DFT results

According to DFT (PBEsol), ScInN2 (space group P4/mmm) (+0.75% uniaxial strain along [001]) has a volume of 11.9 Å³ per atom. At the EAM (force field) level, B2 W₀.₅Mo₀.₅ (space group Pm3̄m) (uniaxial [111] strain of -3%) shows a volume of 15.7 Å³ per atom. At the MACE-MPA-0 (machine-learned potential) level, CuAl (space group P6̄m2) (uniaxial [11̄00] strain of -2%) shows a volume of 13.4 Å³ per atom. In experiments on unstrained CuAl (C2/m), the volume is 14.03 Å³/atom (diffraction). According to DFT (PBE), ordered Nb₀.₅Ta₀.₅N (space group P6̄m2) has a volume of 10.9 Å³ per atom.